Computed values

DFT-HSE06 run on Ta5W2 (C2/m) finished: Debye temperature (elastic) = 293.1 K
PBE0 run on CsBrCl2 (P63/mmc), +3% biaxial strain in the (0001) plane, other dimensions held finished: calculated band gap = 4.70 eV
MACE-MPA-0 (machine-learned potential) run on Ta5Nb3N8 (Amm2) finished: bulk modulus K = 350 GPa
DFT-PBEsol run on CsScTe₂ (cesium scandium telluride) (Ama2), at the lattice parameters of CsAlTe₂ finished: Debye temperature (elastic) = 94.27 K
MACE-MPA-0 (machine-learned potential) run on ordered In₂.₅Ga₀.₅Te₄ (I4̄) finished: GH = 9.86 GPa, Hill Young's modulus EH = 26.65 GPa, elastic stiffness c11 = 48.91 GPa, elastic stiffness c12 = 18.60 GPa, elastic stiffness c13 = 24.61 GPa, elastic stiffness c33 = 35.82 GPa
DFT (LDA) run on Na2CdBr4 (Cmmm), -2.25% uniaxial strain along [001] finished: calculated band gap = 2.99 eV
DFT-PBEsol run on PdCoSi₄ (palladium cobalt silicide) (R3̄m) finished: average volume per atom = 14.0 Å³ per atom
vdW-DF2 run on C₆H₂B₂Cl₂O₄ (P1̄), at a pressure of 4 GPa finished: average volume per atom = 11.2 Å³ per atom; vs lab value: C6H2B2Cl2O4 (P-1) at ambient pressure: volume = 13.04 Å³/atom (100 K, diffraction)
PET-OMat-S (machine-learned potential) run on Sr₂CoCuP₂ (strontium cobalt copper phosphide) (P6̄m2) (remark: without LO-TO splitting) finished: top zone-centre optical mode = 298 1/cm
DSH run on ordered SrSe₀.₂₅Te₀.₇₅ (Cmmm), +2.4% strain applied along the [100] axis finished: calculated band gap = 2.88 eV
DFT-r2SCAN run on Pd-Au-Ga compound Pd₃Au₂Ga₂ (C2/m), -3% uniaxial deformation along [001], cell otherwise fixed finished: mean density of states in a window of roughly ±0.2 eV centred on EF = 0.317 states/eV per atom, strain energy per atom = 6.790 meV/atom, uniaxial stress (+ tensile, − compressive) = -5.176 GPa
DFT-r2SCAN run on Y2NiAl4Ge2 (I4/mmm), -2.4% biaxial strain in the (110) plane finished: strain energy per atom = 16.46 meV/atom, average of the two in-plane principal stresses (tension taken as positive) = -6.246 GPa
DFT-HSE06 run on Ag₂CuSbSe₄ (Pmm2) finished: mean density of states in a window of roughly ±0.4 eV centred on EF = 0.397 states/eV per atom
DFT-PBEsol run on V-Ir-Zn compound V₂Ir₃Zn (P4/mmm) finished: mean density of states in a window of roughly ±0.2 eV centred on EF = 0.894 states/eV per atom
DFT-HSE06 run on Dy-Pd-Pb compound DyPd₂Pb (Fm3̄m) finished: calculated band gap = 0.00 eV
DFT-PBEsol run on CdCu7O8 (P3m1), -1.5% biaxial strain in the (0001) plane finished: mean density of states in a window of roughly ±0.4 eV centred on EF = 0.993 states/eV per atom, strain energy per atom = 2.301 meV/atom, average of the two in-plane principal stresses (tension taken as positive) = -2.106 GPa